Calculated properties

Compound & Symmetry & System & measured & Theory & Remark & Result \\
\hline
SrMgSi & P6̄m2 & - & - & r2SCAN meta-GGA & - & lowest Γ-point phonon frequency excluding acoustic modes (imaginary reported as negative) 102.1 cm-1 \\
zirconium & Fm3̄m & - & Zr (Im-3m): volume = 23.72 Å³/atom (diffraction) & r2SCAN meta-GGA & - & volume 23 Å3/atom \\
TiWCuAl & F-43m & - & - & r2SCAN meta-GGA & - & elastic stiffness c44 71.39 GPa; directionally averaged bare plasma frequency 2.223 eV; bulk resistivity × MFP, directional mean 21.17 10⁻¹⁶ Ω m²; Poisson's ratio (Hill) 0.355; longitudinal sound velocity v_l (polycrystalline) 5.041 km/s; isotropic aggregate V_S 2.392 km/s \\
rock-salt calcium telluride & Fm3̄m & +1% biaxial strain in the (001) plane & - & DFT (PBEsol) & - & longitudinal sound velocity v_l (polycrystalline) 4.010 km/s; isotropic aggregate V_S 2.367 km/s; elastic Debye temperature θ_D 246.8 K \\
rock-salt scandium antimonide & Fm3̄m & - & volume = 24.87 Å³/atom (diffraction) & PBE+SOC & - & volume 26 Å3/atom \\
hexagonal yttrium disilicide & - & - & - & DFT (PBE) & - & D(E) averaged from about 0.2 eV below to about 0.2 eV above E_F 0.614 states/eV per atom; Fermi-surface average of v_F 6.670 10⁵ m/s \\
HfTaVC₂ & R3m & - & - & PET-OMAD-S (machine-learned potential) & - & E_form -0.6 eV per atom \\
MgNiAs & F4̄3m & - & - & DFT (PBEsol) & without LO-TO splitting & top zone-centre optical mode 291 cm-1 \\
D022 TiAl3 & I4/mmm & - & a = 3.854, c = 8.584 Å (diffraction), density = 3.4 g/cm³ & DFT (PBEsol) & - & a-axis lattice constant 3.817 Å; c lattice constant 8.546 Å; ρ_calc 3.436 g/cm^3; mean nearest-neighbor separation 2.699 Å; minimum first-shell distance around Al 2.699 Å; longest center-to-vertex distance in the Al coordination polyhedron 2.865 Å \\
HfNbGe2 & P4/mmm & - & - & r2SCAN meta-GGA & - & volume 19 Å3/atom \\
hcp Zn & P63/mmc & - & volume = 15.21 Å³/atom (diffraction) & DFT (PBE) & - & volume 15 Å3/atom \\
rock-salt ScN & Fm-3m & at 3 GPa & - & DFT-LDA & - & D(E) averaged from about 0.2 eV below to about 0.2 eV above E_F 0.035 states/eV per atom \\
LaPt₅ & P6/mmm & - & volume = 18.42 Å³/atom (diffraction) & DFT (PBEsol) & - & volume 18 Å3/atom \\
HfZr3N4 & P-6m2 & - & - & PET-MAD-S 1.6 (machine-learned potential) & - & E_form -2.0 eV per atom \\
alpha-quartz silica & - & at 2 GPa & SiO2 (P42/mnm) at ambient pressure: optical gap = 8.75 eV (single crystal, 290 K, optical absorption threshold) & HSE06@PBE & - & calculated lowest direct band-gap energy E_dir 8.106 eV \\
rutile germania & P4₂/mnm & at 3 GPa & - & DFT (PBEsol) & - & conduction-band effective mass 0.24 m₀ \\
carobbiite (potassium fluoride) & - & - & highest zone-centre phonon = 185.8 cm⁻¹ & DFT (PBEsol) & without LO-TO splitting & top zone-centre optical mode 183 cm-1 \\
Sr₂PdS₃ & Immm & - & - & DFT (PBEsol) & - & D(E) averaged from about 0.2 eV below to about 0.2 eV above E_F 0.382 states/eV per atom \\
cristobalite-type BPO4 & I-4 & +1% biaxial strain in the (001) plane & - & r2SCAN meta-GGA & - & E(ε) − E(0) 0.218 meV atom⁻¹; half-trace of the in-plane stress tensor (compression negative) 0.889 GPa \\
HgCd₂S₃ & P3m1 & - & - & DFT (PBEsol) & - & elastic stiffness c13 44.09 GPa; elastic stiffness c33 94.57 GPa; elastic stiffness c44 14.73 GPa; Poisson's ratio (Hill) 0.373; longitudinal sound velocity v_l (polycrystalline) 3.820 km/s; isotropic aggregate V_S 1.721 km/s \\
LiYSe₂ & R3̄m & - & - & DFT-LDA & - & calculated lowest direct band-gap energy E_dir 2.501 eV \\
InAlP2 & P3m1 & +1.6% biaxial strain in the (0001) plane, other dimensions held & - & MACE-MPA-0 (machine-learned potential) & - & E(ε) − E(0) 7.307 meV atom⁻¹; half-trace of the in-plane stress tensor (compression negative) 3.003 GPa \\
antifluorite sodium oxide & - & - & - & mBJ & doubtful & direction-averaged hole mass m_h (harmonic mean) 3.663 m₀ \\
L21 ScAu₂Al & - & on the lattice of ScAu2In & unstrained ScAu2Al (Fm-3m): band gap = 0 eV (a metal, no gap) & MS2 & - & calculated VBM–CBM gap 0.0 eV \\